- Ba2CeCrS6 (No. 123): r²SCAN+rVV10 net magnetization 0.3 μB per atom
- Mn2Fe5CoB4 (Pm): DFT-LDA (remark: doubtful) net magnetization 0.6 μB per atom
- VSnS2Se2, two-dimensional crystal, +0.75% uniaxial strain in its plane, at right angles to a shortest lattice vector: DFT (PBE) net magnetization 0.1 μB per atom
- B2 PdMn, +1.5% biaxial strain in the (110) plane: DFT (PBEsol) net magnetization 0.0 μB per atom
- Co (No. 225), spins ferromagnetic: r2SCAN meta-GGA net magnetization 1.8 μB per atom; vs lab value: Co (fcc, Fm-3m): saturation moment per atom = 1.7 μB (approximate value)
- Cu2CoSnSe4 (I-42m): r2SCAN meta-GGA net magnetization 0.4 μB per atom
- Cs3CuCrO4 (Amm2): r2SCAN meta-GGA net magnetization 0.3 μB per atom
- HfZrVN3 (Imm2): DFT (PBEsol) net magnetization 0.2 μB per atom
- LuFe2B2C (No. 139): DFT (PBEsol) net magnetization 0.5 μB per atom
- Co3Cu2 (No. 71), -0.8% uniaxial strain along [100]: DFT-LDA net magnetization 0.9 μB per atom
- MnSn2 (No. 140), -0.75% biaxial strain in the (100) plane: LAK net magnetization 0.9 μB per atom
- Tl2Cr3TaO8 (R-3m): r2SCAN meta-GGA net magnetization 0.0 μB per atom
- FeCoPdAu (No. 47): r2SCAN meta-GGA net magnetization 1.4 μB per atom
- CoSi (No. 62): DFT (PBE) net magnetization 0.1 μB per atom
- LiMn3Ni2O8 (No. 44): PBE+U net magnetization 1.0 μB per atom
- Au3Fe (No. 12): DFT (PBE) net magnetization 0.8 μB per atom; vs lab value: Au3Fe (alloy, Fm-3m): saturation moment per atom = 0.725 μB